We ran r2SCAN0 on orthorhombic LaSO [Cmce] (-1.5% uniaxial strain along [100]) and found that its calculated band gap is 3.47 eV. In experiments on LaSO (Cmce), the optical gap is 2.56 eV (the onset of absorption within the sulphur pairs, at an unstated temperature, by diffuse reflectance, on a powder).

We ran HSE06@PBE on an atomically thin sheet of HfZrSe4 (+1.6% biaxial strain in its plane) and found that its calculated band gap is 1.47 eV.

We ran HSE06@PBE on MgZn5O6 [P3m1] and found that its calculated band gap is 2.81 eV.

We ran GW (G0W0 from PBEsol) on B20 FeSi (remark: doubtful: the gap is so narrow that the bands may be crossed or inverted) and found that its calculated band gap is 0.13 eV. In experiments on it, the band gap is 0.06 eV (B20, approximate value).

When monoclinic Zn6SSe5 [Cm] is calculated with optB88-vdW, the calculated band gap is 1.24 eV.

When Ti3Co2NiSi3 [Amm2] (+3% uniaxial strain along [100], other dimensions held) is calculated with GGA-PBEsol, the calculated band gap is 0.00 eV.

When fluorite TiO2 [Fm-3m] is calculated with HSE06, the calculated band gap is 2.53 eV. As measured, TiO2 (phase not stated) has a band gap of 3.15 eV (approximate).

We ran LDA on orthorhombic CdMgSSe [Pmm2] and found that its calculated band gap is 1.40 eV.

We ran LDA (VWN) on trigonal Sn2SSe3 [P-3m1] (-0.5% biaxial strain in the (0001) plane) (remark: doubtful: the k-points may have missed a band edge, or a crossing of bands) and found that its calculated band gap is 0.51 eV.

When orthorhombic GaN [Fmm2] (at 1.5 GPa) is calculated with HSEsol, the calculated band gap is 1.73 eV. When GaN (wurtzite, P63mc) at ambient pressure is measured, the band gap is 3.4 eV (optical).

When monoclinic B6N5As [Cm] (at 12 GPa) is calculated with HSE06@PBE, the calculated band gap is 1.25 eV.

We ran PBE0 on tetragonal InBa2NbO6 [P4/mmm] and found that its calculated band gap is 2.07 eV.